DFT (PBEsol) gives Ba2ZrOsO6 (space group Fm-3m) (at p = 1.5 GPa) a mean atomic volume of 14 Å³ per atom.
DFT-LDA gives Al4Bi2AsSb (space group P-42m) a mean atomic volume of 28 Å³ per atom.
Measurements on unstrained MgSiO3 (R-3) find a volume of 8.75 Å³/atom (diffraction). r2SCAN+rVV10 gives akimotoite (MgSiO3) (space group R-3) (+1% uniaxial strain along [0001]) a mean atomic volume of 9 Å³ per atom.
DFT (PBE) gives W2MoO9 (space group Cmmm) (-1% biaxial strain parallel to (010)) a mean atomic volume of 15 Å³ per atom.